Relaxed structures from a DFT study of Ir on Ti's site in Pb2ZrTiO6 (R3m)

They can include metastable forms and reference structures, such as a clean host or a free molecule. Learned potentials proposed many of the starting structures, and made any amorphous part.

A periodic cell (IrO78Pb26Ti12Zr13, charge +5), relaxed in r2SCAN with forces of up to 0.11 eV/Å left:
130
Lattice="11.4679 -3.3105 4.7477 8.6009 1.6552 -9.4954 2.867 8.2762 9.4954" pbc="T T T"
O 9.741 2.667 -7.538
Ir 8.575 1.648 -6.401
O 7.37 0.62 -5.379
O 10.039 1.104 -5.365
O 8.284 3.187 -5.354
O 12.925 0.676 -5.326
Pb 11.497 3.331 -4.763
Zr 17.143 0.013 -3.888
Zr 11.517 -0.043 -3.836
Zr 8.591 5.016 -3.831
O 15.574 -0.72 -2.855
O 11.622 1.729 -2.856
O 17.365 1.732 -2.861
O 5.902 1.752 -2.887
O 10.007 3.915 -2.887
O 6.97 4.245 -2.874
O 12.707 4.21 -2.881
O 18.596 -1.157 -2.794
O 12.882 -1.083 -2.85
Pb 8.587 1.64 -2.456
Pb 11.486 6.625 -2.469
Pb 14.333 1.674 -2.447
Ti 14.327 -1.631 -1.472
Ti 5.723 3.285 -1.498
Ti 11.434 3.287 -1.494
Ti 17.175 3.304 -1.483
O 15.879 -2.307 -0.56
O 8.437 0.008 -0.577
O 4.332 2.348 -0.552
O 10.085 2.351 -0.555
O 7.205 2.603 -0.556
O 18.726 2.591 -0.578
O 2.6 -0.018 -0.523
O 14.168 -0.011 -0.542
O 15.854 2.32 -0.537
O 12.948 2.619 -0.55
O 17.05 4.94 -0.528
O 11.289 4.963 -0.542
O 12.959 7.309 -0.526
O 10.136 7.652 -0.548
Pb 8.557 4.937 -0.053
Pb 14.296 4.982 -0.053
Pb 5.734 -0.026 -0.049
Pb 11.44 0.012 -0.04
Pb 17.133 0.029 -0.014
Zr 8.575 1.643 0.893
Zr 2.882 1.66 0.852
Zr 14.295 1.679 0.893
Zr 11.431 6.574 0.851
Zr 17.207 6.609 0.877
O 11.615 -1.6 1.921
O 4.263 0.635 1.895
O 10.005 0.606 1.886
O 15.746 0.622 1.86
O 6.971 0.901 1.899
O 12.72 0.902 1.905
O 3.02 3.397 1.873
O 8.736 3.408 1.894
O 14.509 3.432 1.901
O 20.231 3.406 1.909
O 7.135 5.611 1.883
O 12.843 5.572 1.889
O 18.622 5.613 1.912
O 9.821 5.921 1.88
O 15.535 5.982 1.9
O 11.732 8.422 1.934
Pb 8.606 -1.669 2.278
Pb 14.271 -1.603 2.268
Pb 5.712 3.275 2.301
Pb 11.434 3.317 2.282
Pb 17.191 3.272 2.291
Pb 8.394 8.16 2.292
Pb 14.483 8.155 2.278
Ti 8.559 4.949 3.247
Ti 5.715 -0.005 3.254
Ti 11.439 0.001 3.265
Ti 14.292 4.946 3.268
Ti 20.044 4.97 3.283
O 10.104 -1.021 4.194
O 7.209 -0.721 4.22
O 12.929 -0.709 4.209
O 5.554 1.633 4.204
O 11.267 1.639 4.2
O 17.019 1.643 4.179
O 7.212 4.02 4.202
O 12.955 4.004 4.21
O 18.701 4.013 4.211
O 4.34 4.251 4.201
O 10.073 4.295 4.194
O 15.812 4.312 4.214
O 14.083 6.646 4.179
O 19.891 6.606 4.225
O 8.38 6.652 4.161
Pb 8.589 1.649 4.702
Pb 14.299 1.625 4.693
Pb 5.67 6.577 4.696
Pb 11.457 6.582 4.726
Pb 17.247 6.566 4.676
Zr 5.733 3.304 5.647
Zr 11.422 3.317 5.614
Zr 17.147 3.27 5.61
Zr 8.509 8.248 5.665
O 12.803 2.207 6.647
O 9.857 2.547 6.639
O 15.533 2.585 6.636
O 17.461 5.027 6.647
O 5.84 5.06 6.647
O 11.607 5.069 6.615
O 10.003 7.251 6.602
O 12.696 7.564 6.586
O 7.154 2.278 6.668
O 4.224 7.256 6.689
O 6.957 7.549 6.664
Pb 11.464 0.182 7.04
Pb 14.304 4.963 7.031
Pb 8.569 4.959 7.058
Ti 14.331 1.631 8.01
Ti 5.705 6.607 8.027
Ti 11.44 6.639 7.99
O 12.956 0.61 8.922
O 14.142 3.271 8.946
O 15.855 5.642 8.936
O 10.083 5.684 8.935
O 7.202 5.917 8.948
O 12.941 5.927 8.92
Pb 11.448 3.353 9.458
Zr 14.315 4.963 10.335
O 12.725 4.268 11.411
O 8.686 6.712 11.386
Pb 14.351 4.957 13.833

A periodic cell (IrO78Pb26Ti12Zr13, charge +4, atomic moments summing to 0.9 μB), relaxed in r2SCAN:
130
Lattice="11.4679 -3.3105 4.7477 8.6009 1.6552 -9.4954 2.867 8.2762 9.4954" pbc="T T T"
O 9.795 2.644 -7.509
Ir 8.584 1.647 -6.382
O 7.339 0.636 -5.369
O 10.036 1.026 -5.356
O 12.924 0.709 -5.316
O 15.809 0.915 -5.281
O 8.353 3.185 -5.31
Pb 11.507 3.329 -4.762
Zr 17.166 0.007 -3.875
Zr 11.502 -0.034 -3.842
Zr 8.599 5.003 -3.836
O 12.893 -1.037 -2.851
O 15.589 -0.748 -2.866
O 11.593 1.734 -2.853
O 17.329 1.737 -2.864
O 5.9 1.755 -2.883
O 10.024 3.948 -2.865
O 6.982 4.244 -2.861
O 12.717 4.202 -2.881
O 18.615 -1.07 -2.763
Pb 11.496 6.616 -2.465
Pb 8.594 1.639 -2.445
Pb 14.332 1.648 -2.438
Ti 14.335 -1.645 -1.477
Ti 5.725 3.285 -1.493
Ti 11.44 3.292 -1.491
Ti 17.184 3.299 -1.481
O 8.464 0.003 -0.564
O 14.197 -0.006 -0.553
O 4.332 2.353 -0.553
O 12.951 2.595 -0.557
O 18.719 2.568 -0.583
O 2.636 -0.021 -0.52
O 15.85 2.34 -0.533
O 10.087 2.374 -0.54
O 7.203 2.591 -0.549
O 17.085 4.942 -0.536
O 11.326 4.965 -0.538
O 12.937 7.343 -0.542
O 10.114 7.612 -0.548
Pb 5.743 -0.019 -0.037
Pb 11.448 0.013 -0.036
Pb 17.152 0.026 -0.008
Pb 8.569 4.938 -0.043
Pb 14.3 4.984 -0.038
Zr 8.583 1.649 0.899
Zr 2.878 1.657 0.859
Zr 14.303 1.673 0.891
Zr 11.437 6.585 0.859
Zr 17.208 6.603 0.882
O 11.59 -1.596 1.916
O 10.024 0.631 1.895
O 15.758 0.626 1.863
O 4.279 0.651 1.896
O 6.988 0.874 1.897
O 12.736 0.873 1.897
O 3.006 3.4 1.867
O 8.716 3.412 1.899
O 14.466 3.422 1.899
O 20.206 3.408 1.892
O 7.162 5.643 1.887
O 12.873 5.61 1.886
O 18.647 5.629 1.902
O 9.852 5.893 1.89
O 15.56 5.933 1.897
O 11.676 8.42 1.925
Pb 8.601 -1.663 2.29
Pb 14.276 -1.605 2.274
Pb 5.716 3.291 2.309
Pb 11.457 3.323 2.3
Pb 17.216 3.269 2.304
Pb 8.427 8.156 2.273
Pb 14.492 8.176 2.269
Ti 5.724 -0.004 3.263
Ti 11.441 -0.002 3.261
Ti 8.572 4.955 3.258
Ti 14.312 4.955 3.265
Ti 20.056 4.97 3.276
O 10.091 -0.99 4.196
O 12.925 -0.743 4.203
O 5.582 1.639 4.203
O 11.304 1.639 4.2
O 17.035 1.638 4.187
O 7.204 4.043 4.202
O 12.942 4.033 4.206
O 18.688 4.021 4.196
O 4.336 4.225 4.197
O 10.07 4.268 4.2
O 15.804 4.274 4.209
O 8.422 6.644 4.174
O 14.14 6.644 4.177
O 19.925 6.606 4.221
Pb 8.597 1.647 4.716
Pb 14.319 1.633 4.691
Pb 5.69 6.579 4.71
Pb 11.459 6.593 4.733
Pb 17.241 6.588 4.695
Zr 5.741 3.302 5.649
Zr 11.441 3.319 5.617
Zr 17.158 3.284 5.617
Zr 8.532 8.253 5.658
O 12.835 2.238 6.649
O 9.879 2.521 6.635
O 15.561 2.557 6.638
O 17.399 5.038 6.645
O 5.819 5.065 6.641
O 11.581 5.07 6.619
O 10.024 7.273 6.614
O 12.72 7.529 6.603
O 7.173 2.304 6.666
O 4.256 7.282 6.677
O 6.986 7.529 6.663
Pb 11.481 0.179 7.026
Pb 14.331 4.965 7.044
Pb 8.598 4.962 7.065
Ti 14.337 1.633 8.005
Ti 5.715 6.61 8.022
Ti 11.449 6.637 7.998
O 12.953 0.631 8.917
O 14.177 3.273 8.945
O 10.076 5.699 8.938
O 15.84 5.665 8.934
O 7.196 5.891 8.949
O 12.939 5.896 8.921
O 18.732 5.942 8.934
Pb 11.444 3.343 9.46
Zr 14.316 4.962 10.341
O 12.744 4.237 11.416
O 8.666 6.705 11.394
Pb 14.364 4.945 13.85

A periodic cell (IrO78Pb26Ti12Zr13, charge -5), relaxed in r2SCAN:
130
Lattice="11.4679 -3.3105 4.7477 8.6009 1.6552 -9.4954 2.867 8.2762 9.4954" pbc="T T T"
O 6.38 1.297 -5.435
O 15.717 0.749 -5.332
O 10.385 0.983 -5.32
O 8.834 3.48 -5.267
O 12.981 0.86 -5.183
Ir 8.353 1.039 -5.155
Pb 11.284 3.208 -4.86
Zr 17.12 0.087 -3.931
Zr 8.603 4.993 -3.861
Zr 11.43 -0.043 -3.822
O 18.684 -0.859 -3.102
O 13.052 -0.796 -2.881
O 7.157 3.928 -2.855
O 15.783 -1.069 -2.834
O 11.314 1.725 -2.791
O 17.126 1.679 -2.75
O 12.91 3.949 -2.845
O 10.166 4.173 -2.813
O 5.595 1.654 -2.698
Pb 8.552 1.62 -2.6
Pb 14.321 1.814 -2.46
Pb 11.452 6.591 -2.461
Ti 5.772 3.34 -1.501
Ti 11.443 3.276 -1.495
Ti 17.254 3.349 -1.512
Ti 14.308 -1.682 -1.449
O 3.057 0.029 -0.641
O 14.438 -0.021 -0.554
O 12.889 2.406 -0.573
O 15.69 2.577 -0.575
O 4.237 2.66 -0.585
O 11.632 4.987 -0.64
O 9.995 7.347 -0.556
O 12.911 7.514 -0.586
O 18.545 2.478 -0.451
O 17.188 4.952 -0.534
O 8.639 -0.13 -0.406
O 7.037 2.518 -0.394
O 10.103 2.66 -0.364
Pb 17.189 0.225 -0.157
Pb 5.786 -0.073 -0.029
Pb 11.466 -0.031 -0.028
Pb 8.531 4.906 -0.037
Pb 14.408 4.907 -0.044
Pb 11.489 9.896 -0.005
Zr 8.593 1.64 0.835
Zr 2.976 1.747 0.8
Zr 11.471 6.497 0.836
Zr 14.333 1.645 0.874
Zr 17.17 6.617 0.915
O 1.461 0.759 1.658
O 11.526 8.274 1.724
O 11.339 -1.546 1.866
O 7.155 0.69 1.899
O 12.828 0.722 1.86
O 4.421 0.814 1.881
O 15.897 0.843 1.867
O 10.146 0.878 1.902
O 8.483 3.365 1.915
O 14.29 3.379 1.877
O 9.997 5.59 1.878
O 15.72 5.629 1.924
O 7.255 5.725 1.902
O 13.013 5.739 1.912
O 18.726 5.756 1.887
O 2.746 3.369 1.975
O 19.966 3.399 1.958
Pb 8.853 8.622 2.072
Pb 14.488 -1.679 2.24
Pb 13.947 8.52 2.17
Pb 8.56 -1.571 2.264
Pb 11.423 3.192 2.322
Pb 5.82 3.34 2.312
Pb 17.177 3.391 2.33
Ti 8.614 4.992 3.242
Ti 5.659 -0.004 3.266
Ti 11.472 -0.026 3.265
Ti 14.287 4.992 3.274
Ti 20.06 4.954 3.258
O 9.954 -0.749 4.148
O 5.819 1.67 4.146
O 17.31 1.708 4.148
O 12.865 -0.864 4.17
O 11.528 1.621 4.196
O 9.955 3.946 4.186
O 12.948 4.016 4.209
O 4.302 4.116 4.179
O 15.742 4.074 4.195
O 7.172 4.154 4.204
O 18.592 4.21 4.231
O 8.717 6.575 4.22
O 20.075 6.597 4.16
O 14.323 6.565 4.276
Pb 11.352 6.69 4.645
Pb 8.592 1.806 4.66
Pb 14.302 1.779 4.701
Pb 5.799 6.664 4.699
Pb 17.154 6.656 4.748
Zr 5.69 3.309 5.621
Zr 8.668 8.33 5.58
Zr 11.459 3.307 5.673
Zr 17.204 3.329 5.652
O 15.721 2.337 6.583
O 7.239 2.406 6.587
O 9.934 2.359 6.627
O 13.04 2.486 6.642
O 7.187 7.211 6.594
O 4.49 7.499 6.59
O 5.643 5.026 6.667
O 17.046 5.041 6.689
O 10.053 7.248 6.762
O 12.862 7.269 6.771
O 11.41 4.891 6.859
Pb 11.528 -0.565 6.971
Pb 8.627 5.15 7.038
Pb 14.277 4.946 7.081
Ti 14.311 1.633 8.027
Ti 5.755 6.612 7.978
Ti 11.464 6.574 8.037
O 14.46 3.356 8.907
O 15.578 5.971 8.913
O 12.811 5.64 9.029
O 7.153 5.753 8.95
O 9.975 5.792 9.023
O 12.939 1.029 9.105
O 18.277 5.609 9.168
Pb 11.464 3.344 9.453
Zr 14.336 4.954 10.394
O 12.874 3.964 11.386
O 8.571 6.715 11.39

A periodic cell (IrO78Pb26Ti12Zr13, charge -4, atomic moments summing to 0.9 μB), relaxed in r2SCAN:
130
Lattice="11.4679 -3.3105 4.7477 8.6009 1.6552 -9.4954 2.867 8.2762 9.4954" pbc="T T T"
O 6.387 1.191 -5.469
O 15.727 0.749 -5.342
O 10.384 1.03 -5.297
O 12.988 0.888 -5.173
Ir 8.345 1.199 -5.201
O 8.872 3.372 -5.212
Pb 11.351 3.231 -4.836
Zr 17.121 0.089 -3.918
Zr 11.468 -0.012 -3.813
Zr 8.609 4.982 -3.844
O 18.683 -0.825 -3.067
O 13.059 -0.788 -2.861
O 15.78 -1.058 -2.827
O 11.336 1.745 -2.777
O 17.108 1.727 -2.797
O 7.164 3.943 -2.833
O 12.922 3.958 -2.832
O 10.177 4.187 -2.794
O 5.596 1.702 -2.739
Pb 8.543 1.602 -2.579
Pb 14.317 1.809 -2.442
Pb 11.484 6.602 -2.449
Ti 5.77 3.346 -1.492
Ti 11.445 3.292 -1.482
Ti 17.253 3.336 -1.487
Ti 14.296 -1.679 -1.434
O 3.043 0.029 -0.619
O 12.894 2.418 -0.555
O 15.71 2.551 -0.568
O 4.224 2.66 -0.597
O 11.648 4.994 -0.624
O 9.974 7.337 -0.554
O 12.896 7.519 -0.571
O 14.432 -0.022 -0.532
O 18.55 2.409 -0.472
O 17.224 4.941 -0.509
O 8.642 -0.118 -0.407
O 7.03 2.495 -0.403
O 10.092 2.667 -0.366
Pb 17.16 0.182 -0.101
Pb 5.799 -0.047 -0.019
Pb 11.475 -0.015 -0.011
Pb 8.546 4.929 -0.017
Pb 14.371 4.949 -0.029
Pb 11.469 9.913 0.026
Zr 2.978 1.748 0.811
Zr 11.46 6.525 0.846
Zr 8.609 1.658 0.852
Zr 14.33 1.67 0.885
Zr 17.162 6.628 0.921
O 1.459 0.777 1.678
O 11.494 8.283 1.763
O 11.343 -1.543 1.867
O 7.157 0.698 1.896
O 12.843 0.714 1.873
O 4.43 0.842 1.898
O 10.153 0.879 1.909
O 15.908 0.872 1.87
O 2.745 3.407 1.94
O 8.458 3.372 1.93
O 14.288 3.394 1.899
O 19.945 3.405 1.931
O 9.998 5.578 1.874
O 15.724 5.649 1.941
O 7.27 5.764 1.914
O 13.014 5.754 1.903
O 18.731 5.786 1.889
Pb 8.75 8.591 2.035
Pb 13.936 8.538 2.198
Pb 8.566 -1.568 2.271
Pb 14.397 -1.632 2.265
Pb 5.871 3.333 2.319
Pb 11.442 3.262 2.341
Pb 17.153 3.39 2.333
Ti 5.676 -0.001 3.265
Ti 11.461 -0.002 3.275
Ti 8.627 5.022 3.273
Ti 14.291 5.012 3.284
Ti 20.054 4.963 3.255
O 12.864 -0.864 4.165
O 9.96 -0.743 4.158
O 11.536 1.638 4.212
O 5.866 1.678 4.157
O 17.291 1.707 4.17
O 9.984 4.001 4.192
O 4.293 4.112 4.192
O 12.907 4.09 4.206
O 15.727 4.098 4.214
O 7.172 4.199 4.225
O 18.579 4.217 4.223
O 8.756 6.599 4.233
O 20.084 6.593 4.183
O 14.308 6.602 4.275
Pb 8.578 1.778 4.697
Pb 14.313 1.767 4.725
Pb 5.746 6.653 4.7
Pb 11.423 6.734 4.726
Pb 17.16 6.644 4.752
Zr 5.703 3.317 5.63
Zr 8.596 8.324 5.621
Zr 11.455 3.297 5.677
Zr 17.203 3.328 5.659
O 15.718 2.364 6.608
O 7.255 2.454 6.621
O 7.159 7.211 6.608
O 4.464 7.508 6.606
O 9.942 2.384 6.659
O 13.048 2.543 6.662
O 5.607 5.037 6.669
O 11.386 4.99 6.739
O 17.055 5.052 6.686
O 10.054 7.339 6.748
O 12.822 7.343 6.717
Pb 11.53 -0.576 7.018
Pb 14.287 4.904 7.08
Pb 8.62 5.111 7.052
Ti 14.315 1.621 8.033
Ti 5.747 6.627 7.992
Ti 11.457 6.589 8.042
O 14.451 3.345 8.927
O 15.577 5.958 8.922
O 12.804 5.647 8.988
O 7.135 5.731 8.951
O 9.966 5.805 8.99
O 12.922 0.974 9.073
O 18.272 5.598 9.161
Pb 11.446 3.322 9.472
Zr 14.32 4.96 10.397
O 12.853 3.977 11.386
O 8.567 6.731 11.385

A periodic cell (IrO36Pb12Ti5Zr6, charge -1), relaxed in r2SCAN with forces of up to 0.44 eV/Å left:
60
Lattice="5.7339 -6.621 -4.7477 -2.867 8.2762 -4.7477 5.7339 6.621 4.7477" pbc="T T T"
O 4.263 2.457 -7.615
Ir 2.87 1.653 -6.365
O 5.747 -1.671 -5.294
O 1.42 5.81 -5.285
O 4.307 5.829 -5.295
O 7.178 5.809 -5.32
O 4.359 0.792 -5.24
O 2.874 3.373 -5.237
Pb 2.872 -1.552 -4.796
Pb 0.079 3.289 -4.788
Pb 5.656 3.265 -4.794
Zr 5.723 -0.002 -3.877
Zr 8.601 4.944 -3.892
Zr 2.871 4.953 -3.876
O 7.264 -0.874 -2.864
O 5.738 1.752 -2.857
O 7.082 4.071 -2.868
O 2.868 6.729 -2.869
O 8.596 6.663 -2.864
O 1.522 9.052 -2.88
O 4.214 9.057 -2.879
O 7.21 9.087 -2.862
O 4.221 -0.888 -2.838
O 1.348 4.092 -2.839
O 4.391 4.095 -2.844
Pb 2.882 1.677 -2.46
Pb 5.745 -3.312 -2.396
Pb 8.61 1.667 -2.44
Pb -0.012 6.63 -2.405
Pb 5.755 6.632 -2.414
Ti 2.865 -1.657 -1.504
Ti 8.611 -1.648 -1.506
Ti -0.003 3.31 -1.503
Ti 5.747 3.314 -1.509
Ti 2.867 8.277 -1.512
O 2.846 0.01 -0.578
O 8.622 0.014 -0.574
O 1.42 2.456 -0.571
O 4.305 2.474 -0.572
O 7.165 2.479 -0.563
O 10.043 2.47 -0.56
O 5.725 4.952 -0.551
O 1.455 7.442 -0.554
O 4.277 7.439 -0.56
O 2.865 9.935 -0.581
O 4.297 12.418 -0.558
O 7.117 7.419 -0.491
Pb 5.745 -0.01 -0.028
Pb 2.873 4.998 -0.028
Zr 2.876 1.663 0.853
Zr 8.601 1.679 0.863
Zr 5.752 6.635 0.857
O 2.869 3.419 1.874
O 8.586 3.426 1.883
O 4.219 5.748 1.883
O 7.235 5.735 1.906
O 5.715 8.371 1.9
O 4.383 10.692 1.883
Pb 5.742 3.328 2.311
Pb 5.739 6.634 4.639

A periodic cell (IrO78Pb26Ti12Zr13, charge -1), relaxed in r2SCAN with forces of up to 0.11 eV/Å left:
130
Lattice="11.4679 -3.3105 4.7477 8.6009 1.6552 -9.4954 2.867 8.2762 9.4954" pbc="T T T"
O 9.994 2.463 -7.594
Ir 8.6 1.659 -6.364
O 12.931 0.813 -5.293
O 15.781 0.833 -5.311
O 7.114 0.797 -5.231
O 10.086 0.799 -5.232
O 8.605 3.376 -5.23
Pb 11.375 3.257 -4.772
Zr 11.454 0.008 -3.861
Zr 17.194 0.01 -3.872
Zr 8.604 4.956 -3.86
O 12.982 -0.886 -2.857
O 15.672 -0.869 -2.861
O 17.199 1.769 -2.863
O 12.811 4.087 -2.853
O 18.676 -0.848 -2.848
O 5.721 1.754 -2.834
O 11.48 1.755 -2.834
O 7.076 4.1 -2.838
O 10.128 4.101 -2.836
Pb 8.605 1.658 -2.442
Pb 14.333 1.661 -2.421
Pb 11.469 6.613 -2.426
Ti 14.33 -1.647 -1.491
Ti 5.737 3.316 -1.488
Ti 11.476 3.309 -1.485
Ti 17.2 3.315 -1.493
O 2.853 0.006 -0.562
O 8.597 -0.001 -0.561
O 14.324 0.008 -0.564
O 7.171 2.483 -0.559
O 10.034 2.481 -0.561
O 15.758 2.493 -0.568
O 17.187 4.978 -0.565
O 10.044 7.456 -0.559
O 12.889 7.459 -0.565
O 4.296 2.489 -0.55
O 12.909 2.487 -0.546
O 18.633 2.52 -0.548
O 11.477 4.967 -0.547
Pb 17.297 -0.05 -0.026
Pb 5.743 -0.006 -0.017
Pb 11.48 0.008 -0.022
Pb 8.597 4.961 -0.015
Pb 14.344 4.955 -0.015
Zr 14.359 1.643 0.889
Zr 2.879 1.666 0.881
Zr 8.606 1.653 0.879
Zr 11.471 6.612 0.881
Zr 17.198 6.621 0.894
O 11.472 -1.56 1.892
O 4.399 0.776 1.886
O 7.093 0.768 1.881
O 10.127 0.775 1.882
O 12.824 0.772 1.883
O 15.862 0.772 1.894
O 2.868 3.422 1.889
O 8.593 3.403 1.883
O 14.351 3.4 1.886
O 20.074 3.42 1.896
O 7.25 5.733 1.887
O 9.943 5.734 1.886
O 12.992 5.73 1.889
O 15.686 5.734 1.889
O 18.722 5.743 1.886
O 11.47 8.325 1.904
Pb 8.603 -1.652 2.323
Pb 14.355 -1.651 2.321
Pb 5.736 3.317 2.331
Pb 11.476 3.314 2.33
Pb 17.209 3.304 2.328
Pb 8.626 8.296 2.366
Pb 14.309 8.292 2.365
Ti 5.734 0.004 3.258
Ti 11.473 0.005 3.258
Ti 8.603 4.964 3.259
Ti 14.336 4.962 3.258
Ti 20.071 4.961 3.259
O 10.043 -0.841 4.181
O 12.9 -0.84 4.184
O 5.743 1.659 4.181
O 11.47 1.656 4.187
O 17.201 1.659 4.199
O 7.164 4.125 4.184
O 10.033 4.123 4.18
O 12.905 4.12 4.18
O 15.774 4.126 4.185
O 18.634 4.138 4.19
O 4.309 4.152 4.18
O 8.574 6.603 4.202
O 14.359 6.602 4.202
O 20.083 6.626 4.183
Pb 8.601 1.677 4.733
Pb 14.33 1.671 4.734
Pb 5.751 6.624 4.733
Pb 17.187 6.63 4.738
Pb 11.465 6.732 4.724
Zr 5.712 3.303 5.633
Zr 11.468 3.331 5.639
Zr 17.207 3.318 5.641
Zr 8.611 8.285 5.635
O 7.246 2.443 6.628
O 12.988 2.446 6.632
O 15.679 2.448 6.63
O 9.94 2.452 6.631
O 5.725 5.064 6.631
O 11.466 5.068 6.641
O 17.196 5.069 6.638
O 4.378 7.401 6.642
O 7.07 7.396 6.64
O 10.11 7.384 6.658
O 12.817 7.388 6.657
Pb 11.472 -0.02 7.112
Pb 8.604 4.974 7.073
Pb 14.333 4.983 7.069
Ti 14.337 1.664 8.006
Ti 5.737 6.624 8.004
Ti 11.466 6.616 8.006
O 14.346 3.324 8.932
O 7.166 5.796 8.939
O 10.029 5.786 8.944
O 12.895 5.785 8.946
O 15.752 5.806 8.935
O 12.903 0.866 8.951
O 18.606 5.784 8.951
Pb 11.468 3.302 9.48
Zr 14.337 4.968 10.377
O 12.822 4.092 11.389
O 8.612 6.721 11.383
Pb 14.34 4.972 14.167

A periodic cell (IrO36Pb12Ti5Zr6, charge +1, atomic moments summing to 1.8 μB), relaxed in r2SCAN with forces of up to 0.48 eV/Å left:
60
Lattice="5.7339 -6.621 -4.7477 -2.867 8.2762 -4.7477 5.7339 6.621 4.7477" pbc="T T T"
O 4.205 2.478 -7.583
Ir 2.861 1.654 -6.345
O 5.659 -1.642 -5.288
O 4.19 0.864 -5.272
O 1.434 5.832 -5.308
O 4.314 5.801 -5.288
O 7.176 5.807 -5.305
O 2.781 3.303 -5.233
Pb 2.914 -1.67 -4.803
Pb 0.078 3.278 -4.791
Pb 5.795 3.335 -4.798
Zr 5.778 0.01 -3.888
Zr 2.893 4.923 -3.905
Zr 8.626 4.967 -3.869
O 4.193 -0.839 -2.873
O 5.659 1.769 -2.873
O 7.063 4.093 -2.871
O 2.785 6.703 -2.87
O 8.571 6.724 -2.859
O 1.511 9.045 -2.87
O 7.19 -0.924 -2.841
O 4.379 4.135 -2.827
O 1.275 4.192 -2.843
O 4.214 9.042 -2.849
O 7.251 9.056 -2.777
Pb 5.847 -3.168 -2.469
Pb 2.964 1.594 -2.47
Pb 8.734 1.72 -2.454
Pb 0.228 6.55 -2.522
Pb 5.682 6.506 -2.449
Ti 2.881 -1.68 -1.517
Ti 8.642 -1.627 -1.486
Ti 0.019 3.317 -1.484
Ti 5.755 3.28 -1.498
Ti 2.885 8.303 -1.502
O 2.795 0.01 -0.571
O 4.301 2.455 -0.556
O 4.256 7.428 -0.552
O 1.398 7.462 -0.565
O 2.821 9.937 -0.553
O 8.612 0.002 -0.538
O 1.412 2.491 -0.539
O 7.164 2.481 -0.533
O 10.039 2.476 -0.529
O 5.683 4.947 -0.542
O 7.117 7.466 -0.53
O 4.295 12.429 -0.547
Pb 0.145 -0.028 -0.203
Pb 5.763 -0.013 -0.043
Pb 2.946 4.968 -0.049
Zr 8.609 1.643 0.866
Zr 2.887 1.668 0.875
Zr 5.76 6.621 0.856
O 2.883 3.424 1.877
O 8.585 3.415 1.875
O 7.211 5.734 1.916
O 4.201 5.778 1.896
O 5.698 8.374 1.908
O 4.313 10.645 1.915
Pb 5.754 3.331 2.293

A periodic cell (IrO78Pb26Ti12Zr13, charge +1, atomic moments summing to 1.8 μB), relaxed in r2SCAN:
130
Lattice="11.4679 -3.3105 4.7477 8.6009 1.6552 -9.4954 2.867 8.2762 9.4954" pbc="T T T"
O 9.962 2.456 -7.596
Ir 8.618 1.648 -6.362
O 12.897 0.823 -5.33
O 15.787 0.806 -5.299
O 7.147 0.851 -5.286
O 9.977 0.859 -5.312
O 8.563 3.312 -5.274
Pb 11.512 3.325 -4.768
Zr 11.523 -0.021 -3.869
Zr 17.22 -0.005 -3.875
Zr 8.621 4.947 -3.864
O 12.999 -0.888 -2.866
O 15.706 -0.883 -2.867
O 11.458 1.743 -2.878
O 17.219 1.738 -2.864
O 10.146 4.095 -2.856
O 12.835 4.072 -2.875
O 18.744 -0.888 -2.805
O 5.73 1.75 -2.844
O 7.082 4.111 -2.837
Pb 8.669 1.626 -2.448
Pb 14.383 1.654 -2.424
Pb 11.475 6.605 -2.438
Ti 14.365 -1.659 -1.486
Ti 5.764 3.294 -1.487
Ti 11.49 3.295 -1.493
Ti 17.222 3.302 -1.491
O 2.834 -0.007 -0.555
O 8.621 -0.004 -0.572
O 14.35 -0.006 -0.563
O 10.052 2.475 -0.562
O 12.922 2.471 -0.567
O 15.782 2.48 -0.566
O 18.661 2.497 -0.558
O 11.492 4.96 -0.558
O 17.212 4.963 -0.563
O 10.068 7.448 -0.566
O 12.896 7.479 -0.562
O 4.307 2.468 -0.548
O 7.179 2.469 -0.546
Pb 5.767 -0.006 -0.032
Pb 11.502 -0.002 -0.027
Pb 17.28 -0.036 -0.026
Pb 8.609 4.943 -0.025
Pb 14.354 4.941 -0.03
Zr 8.624 1.638 0.883
Zr 14.369 1.639 0.889
Zr 2.902 1.655 0.881
Zr 11.486 6.597 0.876
O 11.479 -1.573 1.891
O 7.105 0.741 1.884
O 4.407 0.77 1.878
O 10.14 0.761 1.886
O 12.836 0.768 1.885
O 15.862 0.767 1.908
O 2.888 3.406 1.882
O 8.61 3.394 1.882
O 14.372 3.41 1.875
O 20.098 3.397 1.887
O 7.265 5.744 1.889
O 9.958 5.733 1.878
O 12.994 5.72 1.873
O 18.749 5.734 1.89
O 15.676 5.794 1.88
O 11.462 8.357 1.893
Pb 8.65 -1.672 2.317
Pb 14.379 -1.642 2.311
Pb 5.76 3.308 2.319
Pb 11.489 3.292 2.314
Pb 17.234 3.265 2.323
Pb 8.574 8.196 2.322
Pb 14.533 8.181 2.257
Ti 14.35 4.952 3.248
Ti 5.766 0 3.251
Ti 11.489 -0.012 3.256
Ti 8.621 4.946 3.252
Ti 20.092 4.953 3.26
O 10.055 -0.856 4.187
O 12.911 -0.858 4.189
O 5.747 1.641 4.183
O 11.485 1.643 4.184
O 17.206 1.648 4.197
O 4.32 4.124 4.186
O 7.182 4.118 4.18
O 10.052 4.123 4.181
O 12.918 4.128 4.179
O 15.787 4.143 4.181
O 18.655 4.128 4.188
O 8.599 6.604 4.189
O 14.322 6.63 4.168
O 20.097 6.61 4.195
Pb 14.357 1.641 4.717
Pb 8.632 1.652 4.727
Pb 5.764 6.627 4.728
Pb 11.498 6.603 4.72
Pb 17.265 6.589 4.718
Zr 5.762 3.308 5.636
Zr 11.489 3.306 5.627
Zr 17.213 3.3 5.628
Zr 8.631 8.275 5.634
O 7.277 2.421 6.627
O 9.975 2.417 6.631
O 12.986 2.403 6.634
O 15.689 2.437 6.631
O 5.755 5.06 6.638
O 11.495 5.065 6.617
O 17.236 5.061 6.627
O 4.396 7.398 6.637
O 7.102 7.403 6.641
O 10.132 7.379 6.635
O 12.824 7.417 6.609
Pb 11.523 0.083 7.069
Pb 8.625 4.972 7.065
Pb 14.366 4.957 7.064
Ti 14.368 1.651 8.001
Ti 5.761 6.612 7.995
Ti 11.493 6.617 7.997
O 12.922 0.827 8.935
O 14.355 3.307 8.925
O 7.182 5.799 8.94
O 10.054 5.79 8.932
O 12.928 5.788 8.917
O 15.786 5.785 8.921
O 18.642 5.769 8.937
Pb 2.989 8.227 9.304
Pb 11.508 3.287 9.475
Zr 8.646 4.941 10.368
Zr 14.359 4.962 10.364
O 12.844 4.09 11.388
O 8.569 6.698 11.383
